Simulation summary

Q: What does GGA-PBE give for TaWNb (P3m1, #156)?
A: The density is 14.11 g/cc, the mean nearest-neighbour distance is 2.753 Å, the unit cell dimension a is 3.096 Å, the lattice parameter c is 6.490 Å and the average of the 12 shortest interatomic distances from the Nb site is 2.963 Å.

Q: What does LDA give for strontia (P6$_3$/mmc, #194) (starting from the wurtzite structure)?
A: The density is 4.442 g/cc, the mean nearest-neighbour distance is 2.427 Å, the unit cell dimension a is 4.203 Å, the lattice parameter c is 5.064 Å and the shortest Sr nearest-neighbor distance is 2.427 Å.
In the lab, SrO (cubic, Fm-3m) shows a density of 5.05 g/cm³.

Task: estimate the GGA-PBE result for Ag$_2$In (P6$_3$/mmc, #194).
Answer: density 9.253 g/cc, mean nearest-neighbour distance 2.838 Å, unit cell dimension a 4.836 Å, lattice parameter c 5.857 Å and avg. 1NN shell distance (Ag site) 3.074 Å

Q: What does rVV10 give for Mn$_2$PBr (P3m1, #156)?
A: The density is 4.097 g/cc, the mean nearest-neighbour distance is 2.380 Å, the unit cell dimension a is 3.929 Å, the lattice parameter c is 6.692 Å and the average of the 3 shortest interatomic distances from the Br site is 2.629 Å.

Task: estimate the GGA-PBEsol result for Li$_8$GeO$_6$ (P6$_3$cm, #185).
Answer: density 2.669 g/cc, mean nearest-neighbour distance 1.883 Å, unit cell dimension a 5.483 Å, lattice parameter c 10.71 Å and average of the 4 shortest interatomic distances from the Ge site 1.770 Å
When it is measured, a = 5.501, c = 10.722 Å (diffraction).

Task: estimate the GGA-PBEsol result for pyrochlore cadmium pyroantimonate (under uniaxial strain of +3% in the [001] direction).
Answer: density 6.912 g/cc, mean nearest-neighbour distance 2.057 Å, shortest Cd nearest-neighbour distance 2.246 Å, longest Cd–X distance (X = first-shell neighbor) 2.246 Å and average Poisson strain -0.835 %

Q: What does r²SCAN give for C$_7$Si (P3m1, #156)?
A: The density is 3.418 g/cc, the mean nearest-neighbour distance is 1.575 Å, the unit cell dimension a is 2.664 Å, the lattice parameter c is 8.866 Å and the average of the 4 shortest interatomic distances from the C site is 1.626 Å.

Task: estimate the rev-vdW-DF2 result for Sn3C2 (Imm2).
Answer: density 6.631 g/cc, mean nearest-neighbour distance 2.306 Å, unit cell dimension a 3.081 Å, b lattice parameter 3.097 Å, lattice parameter c 39.92 Å and avg. 1NN shell distance (Sn site) 2.622 Å

Q: What does GGA-PBEsol give for YSc$_2$B$_2$N$_5$ (Immm, #71)?
A: The density is 4.356 g/cc, the mean nearest-neighbour distance is 1.913 Å, the unit cell dimension a is 2.865 Å, the b lattice parameter is 4.641 Å, the lattice parameter c is 15.51 Å and the average of the 6 shortest interatomic distances from the B site is 2.122 Å.

Q: What does PBE+D3(BJ) give for SnTi$_2$S$_6$ (P-3m1, #164)?
A: The density is 3.805 g/cc, the mean nearest-neighbour distance is 2.469 Å, the unit cell dimension a is 3.481 Å, the lattice parameter c is 16.92 Å and the average of the 6 shortest interatomic distances from the Ti site is 2.437 Å.

Task: estimate the GGA-PBEsol result for YAlN2 (Pmmn).
Answer: density 5.215 g/cc, mean nearest-neighbour distance 2.121 Å, unit cell dimension a 3.111 Å, b lattice parameter 4.701 Å, lattice parameter c 6.266 Å and average of the 6 shortest interatomic distances from the Y site 2.346 Å

Q: What does GGA-PBEsol give for ferrous oxide (R-3m, #166)?
A: The density is 6.454 g/cc, the mean nearest-neighbour distance is 2.113 Å, the unit cell dimension a is 2.799 Å, the lattice parameter c is 8.172 Å and the average of the 6 shortest interatomic distances from the Fe site is 2.113 Å.
Measurements on it find a = 3.037, c = 7.553 Å (10 K, diffraction). Measurements on FeO (Fm-3m) find a density of 5.8 g/cm³ (293 K).

Task: estimate the GGA-PBE result for MgHg$_3$Sn$_2$Se$_8$ (C2, #5).
Answer: density 5.946 g/cc, mean nearest-neighbour distance 2.618 Å, unit cell dimension a 8.395 Å, b lattice parameter 11.84 Å, lattice parameter c 8.400 Å and angle β between the conventional lattice vectors a and c 90.00 degrees

Task: estimate the GGA-PBEsol result for Mg4SnSiO8 (F-43m) (-2.4% biaxial strain in the (001) plane).
Answer: density 4.343 g/cc, mean nearest-neighbour distance 1.859 Å, shortest Si nearest-neighbour distance 1.690 Å, longest Si–X distance (X = first-shell neighbor) 1.690 Å and perpendicular strain ε$_⊥$ along the (001) normal 2.405 %

Task: estimate the GGA-PBEsol result for BaSnS$_3$ (P6$_3$/mmc, #194).
Answer: density 4.652 g/cc, mean nearest-neighbour distance 2.718 Å, unit cell dimension a 6.825 Å, lattice parameter c 6.234 Å and average of the 6 shortest interatomic distances from the Sn site 2.545 Å
Experiment gives BaSnS3 (monoclinic) a density of 4.14 g/cm³ (experimental).

Q: What does GGA-PBE give for Zn$_6$SSe$_5$ (P3m1, #156)?
A: The density is 4.935 g/cc, the mean nearest-neighbour distance is 2.448 Å, the unit cell dimension a is 4.013 Å, the lattice parameter c is 19.77 Å and the average of the 4 shortest interatomic distances from the Zn site is 2.462 Å.